Calculated properties

Meep, on r²SCAN predicts that Fe₂V₄Zr₃ (P1̄) has a wire-grid extinction ratio at 365 nm of 35.0 dB and a wire-grid transmittance at 365 nm of 67 %.

strained cells' stresses (r²SCAN) predicts that GaZnLuO₄ (P2/m) (temperature: 600, bands: hse06, carriers: holes, doping: 19) has a longitudinal modulus, as AMSET was given it of 264 GPa.

DFT (r2SCAN) predicts that Sc₆Te₂Se (C2/m) has a shear modulus of 43 GPa and a Young's modulus of 109 GPa.

strained cells' stresses (r²SCAN) predicts that calcium scandate (CaSc₂O₄) (Pnma) has a longitudinal modulus, as AMSET was given it of 281 GPa.

DFT (r2SCAN) gives the (331) surface of TiIrBe2 (Fm-3m) a surface energy of 2.53 J/m2.

DFT (r2SCAN) gives β-lithium phosphate an electronic permittivity by r2SCAN of 2.44.

DFT (r2SCAN) gives Sc₄AsSe₃ (R3̄m) a bulk modulus of 87 GPa.

DFT (r2SCAN) predicts that the ZnBa₂TeO₆ (311̄) surface (C2/m) has a surface energy of 1.02 J/m2.

DFT (r2SCAN) predicts that Sc4Os7Ge6 (Im-3m) has a formation energy of -0.48 eV/atom.

DFT (r2SCAN) gives the MgLa₂O₄ (100) surface (Cmce) (remark: may be polar) a surface energy of 2.37 J/m2.

r²SCAN+rVV10 gives Tm13In2 (C2/m) a bulk modulus of 50 GPa.

Boltzmann transport with scattering in proportion to the density of states (r²SCAN's bands fitted to HSE06's, with spin-orbit coupling) gives GaInAg₂Se₄ (I4̄) (temperature: 900, bands: hse06, doping: 19) a Seebeck coefficient with 10¹⁹ electrons per cm³ at 900 K, with scattering in proportion to the density of states of -121 μV/K and a Seebeck coefficient with 10¹⁹ holes per cm³ at 900 K, with scattering in proportion to the density of states of 363 μV/K.

Boltzmann equation in r²SCAN, with Ge's mass set to 28 gives orthorhombic MgGeN2 (Pna21) (temperature: 300, mass of: Ge, mass: 28.0) a share of the lattice thermal conductivity that is tunnelling between modes at 300 K by the Boltzmann equation in r2SCAN, with one element's mass changed of 0.00 %, a share of the heat-carrying phonons' scattering that is by four-phonon collisions at 300 K by the Boltzmann equation in r2SCAN, with one element's mass changed of 2.0 %, a free path beyond which half of the heat is carried at 300 K by the Boltzmann equation in r2SCAN, with one element's mass changed of 220.8 nm, a lattice thermal conductivity along a at 300 K by the Boltzmann equation in r2SCAN, with one element's mass changed of 76.49 W/(m K), a lattice thermal conductivity along b at 300 K by the Boltzmann equation in r2SCAN, with one element's mass changed of 76.65 W/(m K) and a lattice thermal conductivity along c at 300 K by the Boltzmann equation in r2SCAN, with one element's mass changed of 78.39 W/(m K).

r²SCAN+rVV10 predicts that Sn₂Sr₅As₆ (Pbam) has a volume of 28.8 Å³/atom. Experiment gives it a volume of 28.80 Å³/atom (150 K, diffraction).

DFT (r2SCAN) predicts that NaIn(CO3)2 (R-3) has a density of 3.83 g/cm³, an energy above competing phases of -93 meV/atom and a cohesive energy of 5.31 eV/atom.

DFT (r2SCAN) predicts that Mg₃Ca₄H₁₄ (P6̄2m) has a calculated Kane energy of the transition across the least direct gap of 0.12 eV.

hybrid DFT (HSE06) gives MgAg₂SiSe₄ (Pc) a calculated least direct gap of 2.40 eV.

DFT (r2SCAN) gives the (0001) face of lithium metavanadate (LiVO₃) (R3̄) a surface energy of 0.41 J/m2.

hybrid DFT (HSE06) gives Al₂SiS (I4̄2d) a calculated least direct gap of 2.14 eV, a density of 2.19 g/cm³ and an energy above competing phases of 72 meV/atom.

hybrid DFT (HSE06) predicts that SrAs₂O₆ (P3̄1m) has a calculated band gap of 5.67 eV.

DFT (r2SCAN) gives wurtzite cadmium selenide a volume of 28.9 Å³/atom. Experiment gives CdSe (P63mc) a volume of 28.05 Å³/atom (diffraction).

DFT (r2SCAN) gives TaBa₃As₃O (Pnma) a density of 5.38 g/cm³, an energy above competing phases of -97 meV/atom and a cohesive energy of 4.90 eV/atom.

r²SCAN+rVV10 gives magnesium indium telluride (MgIn₂Te₄) (I4̄) a density of 5.15 g/cm³, an energy above competing phases of -11 meV/atom and a cohesive energy of 3.05 eV/atom. In experiments on MgIn2Te4 (β-Cu2HgI4 type, I-42m), the density is 5.39 g/cm³.

r²SCAN+rVV10 predicts that Al₂Ca₅Sb₆ (Pbam) has a bulk modulus of 45 GPa. In the lab, it shows a bulk modulus of 39.4 GPa (speed of sound).